Computed values

Calculations on CrCo₃Li₄O₈ (R3̄m, rhombohedral) with r²SCAN+U yield a theoretical density of 4.85 g cm⁻³ and a ΔE vs. competing phases of 33 meV/atom.

With HSE06 hybrid DFT, we obtain for tin dioxide (SnO₂) (Cmmm, orthorhombic) an E_form of -1.34 eV/atom. When SnO2 (cassiterite, P42/mnm) is measured, the formation enthalpy is -581 kJ/mol (298 K).

With r²SCAN+rVV10, we obtain for beta-dipotassium ditelluride a volume per atom of 40.6 A^3/atom. Experimentally, it has a volume of 42.70 Å³/atom (diffraction).

With G0W0@r²SCAN (with r²SCAN's spin-orbit coupling added), we obtain for rhombohedral double perovskite BiBa₂SbO₆ a theoretical spin-orbit-corrected G0W0 minimum direct gap of 4.08 eV and a theoretical direct QP gap minus fundamental QP gap (G_0W_0, SOC included) of 1.12 eV.

Calculations on Be₄NiFe₂Si₂ (I4/mmm, tetragonal) with r2SCAN meta-GGA yield a volume per atom of 9.3 A^3/atom.

With r2SCAN meta-GGA, we obtain for Fe₂Mn₄Cs₃Sb₆ (C2/m, monoclinic) a ΔE vs. competing phases of 24 meV/atom and a N(EF) of 0.58 per eV per atom.

Calculations on Tl₃AgSe₂O₆ (P3̄m1, trigonal) with r²SCAN+rVV10 yield an E_form of -0.80 eV/atom.

With r²SCAN+rVV10, we obtain for Mo₂W₃Te₆Cl₆ (Cm, monoclinic) an E_form of -0.63 eV/atom.